First-principles data

optB88-vdW predicts that NbP (niobium phosphide) (space group P-6m2) (-2.25% (10-10) biaxial strain) (remark: without LO-TO splitting) has a highest zone-center phonon frequency of 379 cm⁻¹. Measurements on unstrained NbP (I41md) find a highest zone-centre phonon of 391 cm⁻¹ (single crystal, Raman at room temperature).
LDA predicts that BaCaF2Cl2 (space group P4mm) (+1.6% [001] uniaxial strain, lateral dimensions fixed) (remark: without LO-TO splitting) has a highest zone-center phonon frequency of 318 cm⁻¹.
PBE predicts that NbSiC2 (space group P-4m2) (remark: without LO-TO splitting) has a highest zone-center phonon frequency of 686 cm⁻¹.
LDA gives SnSi5 (space group Cmc2_1) (remark: without LO-TO splitting) a highest zone-center phonon frequency of 512 cm⁻¹.
PET-OMAD-S (machine-learned potential) gives In3GaSb2P2 (space group Cmm2) (at 1 GPa) (remark: without LO-TO splitting) a highest zone-center phonon frequency of 302 cm⁻¹.
PBEsol predicts that BaCaSn2O6 (space group P4/mmm) (remark: without LO-TO splitting) has a highest zone-center phonon frequency of 789 cm⁻¹.
bond-order (force field) gives CdZnTe2 (space group P-4m2) (-1.2% biaxial strain in the (110) plane) (remark: without LO-TO splitting) a highest zone-center phonon frequency of 240 cm⁻¹.
PBE predicts that ScYN2 (space group C2) (remark: without LO-TO splitting) has a highest zone-center phonon frequency of 594 cm⁻¹.